Computed values

[r2SCAN+rVV10] Bi5Hf3K in No. 193: highest vibration at Γ, without the longitudinal shift = 229 cm⁻¹, lowest optical vibration = 28 cm⁻¹, frequency of K in step with its own copies = 191 cm⁻¹
[r²SCAN] PbTiF6 in R-3: highest vibration at Γ, without the longitudinal shift = 617 cm⁻¹
[r2SCAN+rVV10] O4SnTi in No. 119: highest vibration at Γ, without the longitudinal shift = 789 cm⁻¹, strongest Raman line between 120 and 400 cm⁻¹ = 261 cm⁻¹, scattering efficiency of the strongest Raman line between 120 and 400 cm⁻¹ = 193.0 10⁻⁹ per cm and steradian, scattering efficiency of all the Raman lines between 120 and 400 cm⁻¹, longitudinal ones aside = 407.5 10⁻⁹ per cm and steradian, share of the strongest Raman line between 120 and 400 cm⁻¹ in the spectrum's area = 6 %
[r²SCAN] LaO2Rb in No. 166: highest vibration at Γ, without the longitudinal shift = 418 cm⁻¹, strongest Raman line between 120 and 400 cm⁻¹ = 277 cm⁻¹, scattering efficiency of the strongest Raman line between 120 and 400 cm⁻¹ = 246.3 10⁻⁹ per cm and steradian, scattering efficiency of all the Raman lines between 120 and 400 cm⁻¹, longitudinal ones aside = 246.3 10⁻⁹ per cm and steradian, share of the strongest Raman line between 120 and 400 cm⁻¹ in the spectrum's area = 99 %
[r²SCAN] GeO4Si in No. 82: highest vibration at Γ, without the longitudinal shift = 1030 cm⁻¹, frequency of the strongest Raman line = 396 cm⁻¹, scattering efficiency of the strongest Raman line above 50 cm⁻¹ = 136.7 10⁻⁹ per cm and steradian, scattering efficiency of all the Raman lines above 50 cm⁻¹, longitudinal ones aside = 181.2 10⁻⁹ per cm and steradian, share of the strongest Raman line in the area of all above 50 cm⁻¹, longitudinal ones aside = 75 %
[r²SCAN] P2Rh2Sr in No. 139: highest vibration at Γ, without the longitudinal shift = 376 cm⁻¹, lowest optical vibration = 93 cm⁻¹, frequency of Sr in step with its own copies = 94 cm⁻¹
[r²SCAN] Fe2GdH6 in No. 216: highest vibration at Γ, without the longitudinal shift = 1796 cm⁻¹, lowest optical vibration = -305 cm⁻¹
[r2SCAN+rVV10] AlSCl in P21/c: highest vibration at Γ, without the longitudinal shift = 543 cm⁻¹, strongest Raman line between 120 and 400 cm⁻¹ = 287 cm⁻¹, scattering efficiency of the strongest Raman line between 120 and 400 cm⁻¹ = 264.6 10⁻⁹ per cm and steradian, scattering efficiency of all the Raman lines between 120 and 400 cm⁻¹, longitudinal ones aside = 380.4 10⁻⁹ per cm and steradian, share of the strongest Raman line between 120 and 400 cm⁻¹ in the spectrum's area = 47 %
[r²SCAN] C2MgO6Tl2 in No. 166: highest vibration at Γ, without the longitudinal shift = 1439 cm⁻¹
[r²SCAN] Li4ReRhSi2 in R3m: highest vibration at Γ, without the longitudinal shift = 477 cm⁻¹, lowest optical vibration = 124 cm⁻¹, root-mean-square frequency of the vibrations = 328 cm⁻¹
[r²SCAN] orthorhombic lanthanum orthotantalate: highest vibration at Γ, without the longitudinal shift = 828 cm⁻¹, strongest Raman line between 120 and 400 cm⁻¹ = 384 cm⁻¹, scattering efficiency of the strongest Raman line between 120 and 400 cm⁻¹ = 130.1 10⁻⁹ per cm and steradian, scattering efficiency of all the Raman lines between 120 and 400 cm⁻¹, longitudinal ones aside = 644.2 10⁻⁹ per cm and steradian, share of the strongest Raman line between 120 and 400 cm⁻¹ in the spectrum's area = 12 % [experiment: LaTaO4 (P21/c): highest zone-centre phonon = 832 cm⁻¹ (polycrystal, 97.5% dense, infrared reflectivity fit)]
[r²SCAN] Sr3WO4F4 in I-42m: highest vibration at Γ, without the longitudinal shift = 907 cm⁻¹, strongest Raman line between 700 and 1400 cm⁻¹ = 907 cm⁻¹, scattering efficiency of the strongest Raman line between 700 and 1400 cm⁻¹ = 69.4 10⁻⁹ per cm and steradian, scattering efficiency of all the Raman lines between 700 and 1400 cm⁻¹, longitudinal ones aside = 83.0 10⁻⁹ per cm and steradian, share of the strongest Raman line between 700 and 1400 cm⁻¹ in the spectrum's area = 33 %
[r²SCAN] LiMg2 in No. 139: highest vibration at Γ, without the longitudinal shift = 334 cm⁻¹, lowest optical vibration = 207 cm⁻¹, root-mean-square frequency of the vibrations = 224 cm⁻¹
[PBEsol] PaNpO6 in Fm-3m: highest vibration at Γ, without the longitudinal shift = 837 cm⁻¹
[r2SCAN+D3] silicon(IV) oxide (SiO2) in No. 140: highest vibration at Γ, without the longitudinal shift = 1055 cm⁻¹, frequency of the strongest Raman line = 866 cm⁻¹, scattering efficiency of the strongest Raman line above 50 cm⁻¹ = 96.4 10⁻⁹ per cm and steradian, share of the strongest Raman line in the area of all above 50 cm⁻¹, longitudinal ones aside = 74 %, scattering efficiency of all the Raman lines above 50 cm⁻¹, longitudinal ones aside = 131.1 10⁻⁹ per cm and steradian [experiment: SiO2 (rutile (stishovite), P42/mnm): highest zone-centre phonon = 967 cm⁻¹ (Raman scattering)]
[r2SCAN+rVV10] vacancy-ordered double perovskite cesium hexachlorotellurate(IV): highest vibration at Γ, without the longitudinal shift = 284 cm⁻¹, strongest Raman line between 120 and 400 cm⁻¹ = 140 cm⁻¹, scattering efficiency of the strongest Raman line between 120 and 400 cm⁻¹ = 1180.3 10⁻⁹ per cm and steradian, scattering efficiency of all the Raman lines between 120 and 400 cm⁻¹, longitudinal ones aside = 1979.1 10⁻⁹ per cm and steradian, share of the strongest Raman line between 120 and 400 cm⁻¹ in the spectrum's area = 60 % [experiment: highest zone-centre phonon = 286 cm⁻¹ (powder, Raman)]
[r2SCAN+rVV10] Br4FPbSc in No. 12: highest vibration at Γ, without the longitudinal shift = 489 cm⁻¹, strongest Raman line between 120 and 400 cm⁻¹ = 133 cm⁻¹, scattering efficiency of the strongest Raman line between 120 and 400 cm⁻¹ = 300.2 10⁻⁹ per cm and steradian, scattering efficiency of all the Raman lines between 120 and 400 cm⁻¹, longitudinal ones aside = 635.1 10⁻⁹ per cm and steradian, share of the strongest Raman line between 120 and 400 cm⁻¹ in the spectrum's area = 25 %
[r²SCAN] beryllium (Be) in No. 194: highest vibration at Γ, without the longitudinal shift = 981 cm⁻¹, lowest optical vibration = 240 cm⁻¹, root-mean-square frequency of the vibrations = 524 cm⁻¹
[r²SCAN] AsBi2NbO8 in No. 82: highest vibration at Γ, without the longitudinal shift = 794 cm⁻¹, strongest Raman line between 700 and 1400 cm⁻¹ = 794 cm⁻¹, scattering efficiency of the strongest Raman line between 700 and 1400 cm⁻¹ = 449.0 10⁻⁹ per cm and steradian, scattering efficiency of all the Raman lines between 700 and 1400 cm⁻¹, longitudinal ones aside = 617.9 10⁻⁹ per cm and steradian, share of the strongest Raman line between 700 and 1400 cm⁻¹ in the spectrum's area = 26 %
[r2SCAN+rVV10] AsBiCa6N2 in No. 123: highest vibration at Γ, without the longitudinal shift = 494 cm⁻¹
[r²SCAN] Cd2Ge2Sr in No. 139: highest vibration at Γ, without the longitudinal shift = 211 cm⁻¹, lowest optical vibration = -4 cm⁻¹
[r²SCAN] BiCsF7Sb in No. 1: highest vibration at Γ, without the longitudinal shift = 516 cm⁻¹, strongest Raman line between 120 and 400 cm⁻¹ = 234 cm⁻¹, scattering efficiency of the strongest Raman line between 120 and 400 cm⁻¹ = 44.6 10⁻⁹ per cm and steradian, scattering efficiency of all the Raman lines between 120 and 400 cm⁻¹, longitudinal ones aside = 176.0 10⁻⁹ per cm and steradian, share of the strongest Raman line between 120 and 400 cm⁻¹ in the spectrum's area = 13 %
[r²SCAN] Gd2FeH6 in Fm-3m: highest vibration at Γ, without the longitudinal shift = 1421 cm⁻¹, lowest optical vibration = 135 cm⁻¹, frequency of H in step with its own copies = 1023 cm⁻¹
[r²SCAN] Li2MgPb in No. 216: highest vibration at Γ, without the longitudinal shift = 286 cm⁻¹, lowest optical vibration = 154 cm⁻¹, root-mean-square frequency of the vibrations = 203 cm⁻¹
[r²SCAN] fergusonite LaNbO4 in C2/c: highest vibration at Γ, without the longitudinal shift = 803 cm⁻¹, strongest Raman line between 700 and 1400 cm⁻¹ = 803 cm⁻¹, scattering efficiency of the strongest Raman line between 700 and 1400 cm⁻¹ = 320.0 10⁻⁹ per cm and steradian, scattering efficiency of all the Raman lines between 700 and 1400 cm⁻¹, longitudinal ones aside = 320.0 10⁻⁹ per cm and steradian, share of the strongest Raman line between 700 and 1400 cm⁻¹ in the spectrum's area = 23 % [experiment: highest zone-centre phonon = 803.4 cm⁻¹ (monoclinic fergusonite, powder, 300 K, Raman spectroscopy)]
[r²SCAN] LaY2Si2 in I4/mmm: highest vibration at Γ, without the longitudinal shift = 272 cm⁻¹, lowest optical vibration = 57 cm⁻¹, frequency of La in step with its own copies = 58 cm⁻¹
[r²SCAN] tantalum dihydride (TaH2) in No. 225: highest vibration at Γ, without the longitudinal shift = 1312 cm⁻¹, lowest optical vibration = 1056 cm⁻¹, frequency of H with the other atoms held = 1188 cm⁻¹
[r2SCAN+rVV10] Br4CaMg in No. 166: highest vibration at Γ, without the longitudinal shift = 298 cm⁻¹, strongest Raman line between 120 and 400 cm⁻¹ = 143 cm⁻¹, scattering efficiency of the strongest Raman line between 120 and 400 cm⁻¹ = 160.1 10⁻⁹ per cm and steradian, scattering efficiency of all the Raman lines between 120 and 400 cm⁻¹, longitudinal ones aside = 179.0 10⁻⁹ per cm and steradian, share of the strongest Raman line between 120 and 400 cm⁻¹ in the spectrum's area = 84 %
[PBEsol] hexagonal lanthanum trihydroxide: highest vibration at Γ, without the longitudinal shift = 3651 cm⁻¹ [experiment: highest zone-centre phonon = 3616 cm⁻¹ (hexagonal, powder, FT-IR)]
[r²SCAN] RaPd(CN2)2 in P4/m: highest vibration at Γ, without the longitudinal shift = 1977 cm⁻¹, frequency of the strongest Raman line = 444 cm⁻¹, scattering efficiency of the strongest Raman line above 50 cm⁻¹ = 2179.2 10⁻⁹ per cm and steradian, scattering efficiency of all the Raman lines above 50 cm⁻¹, longitudinal ones aside = 3512.6 10⁻⁹ per cm and steradian, share of the strongest Raman line in the area of all above 50 cm⁻¹, longitudinal ones aside = 62 %
[r²SCAN] LaNi5Sb3 in No. 123: highest vibration at Γ, without the longitudinal shift = 247 cm⁻¹, lowest optical vibration = -60 cm⁻¹
[r²SCAN] InLi2Ni in No. 216: highest vibration at Γ, without the longitudinal shift = 410 cm⁻¹, lowest optical vibration = 154 cm⁻¹, root-mean-square frequency of the vibrations = 265 cm⁻¹